[PBEsol] LiH (P63/mmc): density = 0.724 g/cm³; vs measured: LiH (Fm-3m): density 0.7738 g/cm³ (298 K, X-ray lattice constant)
[PBE] tetragonal ZrOS (P4/nmm, #129), +1.5% isotropic strain within the (001) plane: calculated smallest direct gap = 0.906 eV
[PBEsol] AlKNa₂F₆ (Fm3̄m, #225), using the Na₂KScF₆ cell parameters: mean distance to the nearest neighbour = 2.181 Å, mean distance from the Al site to its 6 nearest neighbours = 1.847 Å
[LDA] In₂TeSe (R3m, #160): energy of formation = -0.39 eV/atom
[PBE] rock-salt EuS, +0.8% strain applied along the [111] axis: net moment = 3.48 μB/atom; vs measured: unstrained EuS (NaCl type, Fm-3m): saturation moment per atom 3.44 μB (0 K)
[PBEsol] rhombohedral YOF, starting from the R3̄m structure: energy of formation = -3.96 eV/atom; vs measured: formation enthalpy -1235 kJ/mol, or -4.266 eV/atom (powder, 298 K, oxide melt drop solution calorimetry)
[GFN1-xTB (tight binding)] GeSi₄ (R3̄m, #166), -1.5% strain applied along the [11̄00] axis: energy relative to the unstrained cell = 1.845 meV/atom, uniaxial stress, positive in tension = -1.765 GPa
[PBEsol] GaAlN₂ (R3̄m, #166), using the ScGaN₂ cell parameters: mean distance to the nearest neighbour = 2.160 Å, mean distance from the Al site to its 6 nearest neighbours = 2.145 Å
[PBEsol] Nb (Im-3m): density of states within about 0.2 eV of the Fermi level = 1.479 states/eV per atom, mean Fermi velocity = 5.731 10⁵ m/s
[MACE-MPA-0 (machine-learned potential)] AlGaInP₃ (Imm2, #44), -1.5% isotropic strain within the (001) plane: volume = 22.4 Å³/atom
[PET-OMat-S (machine-learned potential)] AlGa₄As₅ (I4̄, #82), (001) in-plane biaxial strain of -2.4%, no out-of-plane cell relaxation: energy relative to the unstrained cell = 12.70 meV/atom, mean in-plane stress, positive in tension = -3.756 GPa
[PBEsol] MoLiN₂ (R3̄m, #166), using the LiMoO₂ cell parameters: density of states within about 0.2 eV of the Fermi level = 0.375 states/eV per atom, mean Fermi velocity = 4.299 10⁵ m/s
[PBEsol] Au (Fm3̄m, #225): elastic constant C44 = 35.41 GPa, Poisson's ratio (Hill average) = 0.435, longitudinal speed of sound in a polycrystal = 3.284 km/s, transverse speed of sound in a polycrystal = 1.116 km/s, elastic Debye temperature = 147.0 K; vs measured: C44 42 GPa (fcc), Poisson's ratio 0.42 (fcc, as drawn), longitudinal speed of sound 3.24 km/s (polycrystal, 295 K), transverse speed of sound 1.18 km/s, Debye temperature 178 K (fcc, 298 K, calorimetric)
[HSEsol] AlScN₂ (C2/m, #12): calculated band gap = 2.67 eV
[PBEsol] cubic BAs, +1.12% [110]/[001] shear strain: static permittivity = 10.0
[PW91] SnSiGe₂ (P4̄m2, #115) (remark: doubtful: so small a gap may close between the k-points): calculated band gap = 0.09 eV
[PBEsol] SnAuCe (P6₃mc, #186): volume = 23.9 Å³/atom; vs measured: volume 24.89 Å³/atom (diffraction)
[HSE06@PBE] cubic PbCsF₃ (Pm3̄m, #221): calculated band gap = 3.67 eV
[r2SCAN] Pt2Mo-type Ni₂V (Immm, #71), -1% strain applied along the [100] axis (remark: without LO-TO splitting): top optical phonon = 283 cm-1
[PBEsol] La2PdCoSi4 (Amm2), at 8 GPa: volume = 17.2 Å³/atom
[PBEsol] cinnabar HgTe: energy relative to the P3121 structure = -0.65 meV/atom
[HSE03] BiSbSeTe₂, two-dimensional crystal (remark: doubtful): ionization energy = 5.44 eV
[PBEsol] BaSeO₃ (P2₁/m, #11): shear modulus (Hill average) = 25.51 GPa, Young's modulus (Hill average) = 65.28 GPa, Poisson's ratio (Hill average) = 0.280, longitudinal speed of sound in a polycrystal = 4.022 km/s, transverse speed of sound in a polycrystal = 2.225 km/s
[HSE06@PBE] GeSi₄C₅ (P3m1, #156), using the HfSi₄C₅ cell parameters: calculated band gap = 2.51 eV
[LDA] PbCsI₂Br (Pmmm, #47), optimization started from an orthorhombic Pmmm cell: lattice constant a = 4.418 Å, lattice constant b = 5.720 Å, lattice constant c = 8.201 Å, density = 5.399 g/cm³, mean distance to the nearest neighbour = 3.224 Å, shortest distance from Pb to another atom = 2.860 Å
[HSEsol] ScTeCl, sheet, +3% biaxial strain in its plane: calculated band gap = 1.99 eV
[HSE06] TiMoSe3Te, sheet: calculated band gap = 0.00 eV
[PBEsol] SnSi₅Ge₅C (Pm, #6), -2% strain applied along the [100] axis: volume = 20.0 Å³/atom
[PBE] CoPtSi (P6₃/mmc, #194): density of states within about 0.2 eV of the Fermi level = 0.560 states/eV per atom
[r2SCAN] TiW2NbC4 (Pmm2), at 5 GPa: lattice constant a = 2.955 Å, lattice constant b = 5.610 Å, lattice constant c = 5.148 Å, density = 10.83 g/cm³, mean distance to the nearest neighbour = 2.179 Å
[SCAN] PtSeTe (P3m1, #156): density of states within about 0.2 eV of the Fermi level = 0.281 states/eV per atom, mean Fermi velocity = 4.995 10⁵ m/s
[PET-OMAD-S (machine-learned potential)] WVN (P4/nmm, #129) (remark: without LO-TO splitting): top optical phonon = 575 cm-1